Calculated properties

indium orthoniobate (InNbO4) [Cmmm, #65], at 15 GPa; rSCAN; calculated lowest direct bandgap: 2.757 eV
Co2IrPd2Si5 [P4mm], at 3 GPa; r²SCAN; density of states within about 0.2 eV of the Fermi energy: 0.510 states/eV per atom
In3Ga2AlP6 [P3m1, #156]; PBEsol; calculated lowest direct bandgap: 0.627 eV
Co3Fe [C2/m, #12], +1.2% biaxial strain in the (001) plane; PBEsol; cell length a: 8.269 angstrom; cell parameter along the b axis: 2.497 angstrom; c-axis lattice parameter: 4.225 angstrom; density ρ: 9.024 g/cc; mean nearest-neighbour distance: 2.438 angstrom; minimum first-shell coordination distance d_min of Co: 2.426 angstrom
TeSe3 [P4/mmm, #123]; r²SCAN; ⟨vF⟩: 12.64 10⁵ m/s
Zr2CN [P4/mmm, #123]; PBE; volume per atom: 13 A^3/atom
SbNbTe4 [P-6m2, #187], +2.4% uniaxial strain along [1-100]; r²SCAN; density of states within about 0.2 eV of the Fermi energy: 0.823 states/eV per atom
WMoS4 [P-3m1, #164]; rVV10; density ρ: 6.081 g/cc; mean nearest-neighbour distance: 2.438 angstrom; cell length a: 3.214 angstrom; c-axis lattice parameter: 24.91 angstrom; ⟨d⟩ from the S site to its 3 NNs: 2.438 angstrom
AgCu5Sn2 [Pm, #6], -0.75% uniaxial strain along [100]; LDA; density of states within about 0.2 eV of the Fermi energy: 0.260 states/eV per atom; strain energy: 0.154 meV per atom; stress along the uniaxial loading direction (positive for tension): -0.417 GPa
MnB2 [P6/mmm], -3.6% biaxial strain in the (11-20) plane, other dimensions held; MACE-MPA-0 (machine-learned potential) (remark: not the ground state; without LO-TO splitting); highest-frequency Γ mode without LO–TO splitting: 992 cm-1
NaCuSe [P4/nmm], +1.6% biaxial strain in the (110) plane; PW91; calculated energy band gap: 0.0 eV
PHF2 [P212121, #19], +2% biaxial strain in the (001) plane, other dimensions held; rev-vdW-DF2; average electron effective mass: 1.04 m₀
IrNiSi2 [Pmn21, #31], -3% biaxial strain in the (001) plane; PBE; longest Si bond length in the first coordination shell: 2.673 angstrom; out-of-plane strain normal to (001): 2.965 %
Mg2CdZnO4 [Pm, #6], -2% biaxial strain in the (001) plane; PBEsol; volume per atom: 13 A^3/atom
GeS2, sheet; LAK; harmonic average of the effective mass of holes over crystal directions: 0.756 m₀
InAl2Sb3 [I-4m2, #119]; LDA; volume per atom: 30 A^3/atom
CsNbWO6 [Imma, #74]; LDA; harmonic average of the effective mass of holes over crystal directions: 1.548 m₀
ZrAl [P4/mmm, #123], +1.6% uniaxial strain along [001]; vdW-DF-C09; density of states within about 0.2 eV of the Fermi energy: 0.757 states/eV per atom; ⟨vF⟩: 4.884 10⁵ m/s; strain energy: 1.352 meV per atom; stress along the uniaxial loading direction (positive for tension): 1.373 GPa
Pd3Nb2Se8 [Pbam, #55]; HSE06@PBE; calculated energy band gap: 1.0 eV
B2 AlIr; PBE; volume per atom: 14 A^3/atom
scandium orthoaluminate (ScAlO3) [R3c, #161]; rigid-ion Morse (force field); volume per atom: 10 A^3/atom [expt.: ScAlO3 (Pnma): volume = 9.30 Å³/atom (diffraction)]
CdZn3O4 [Amm2], on the lattice of MgZn3O4; PBE; average electron effective mass: 0.11 m₀
WMo2ReSe8 [Pmm2]; PBE+D3(BJ); formation energy: -0.5 eV atom⁻¹
SnSi2O6 [C2], at 6 GPa; PBE; longest Si bond length in the first coordination shell: 1.644 angstrom; relative volume variation: -14.21 %
Bi2Sb2Se3Te3 [R3m, #160], -3% biaxial strain in the (0001) plane; PBE+D4 (remark: doubtful: the gap is so narrow that the bands may be inverted); harmonic average of the effective mass of holes over crystal directions: 0.130 m₀
α-Ta2C [P-3m1], +2.4% biaxial strain in the (0001) plane, other dimensions held; LDA; calculated energy band gap: 0.0 eV [expt.: unstrained Ta2C (P-3m1): band gap = 0 eV (a metal, no gap)]
Sn3C2Ge [P3m1, #156], at 4 GPa; r²SCAN+rVV10; relative volume variation: -6.356 %
CsLiZnF4 [P4/mmm, #123], at 2 GPa; r²SCAN; volume per atom: 15 A^3/atom
Zr3HfO8 [R-3m, #166]; mBJ; calculated energy band gap: 4.6 eV
K2La2Mn3O10 [I4/mmm, #139]; PBE+U; formation energy: -2.5 eV atom⁻¹
PtZnSn2 [P-3m1]; PET-OMAD-S (machine-learned potential); formation energy: -0.4 eV atom⁻¹
CdZnSe2 [P3m1, #156]; PET-OMat-S (machine-learned potential); volume per atom: 27 A^3/atom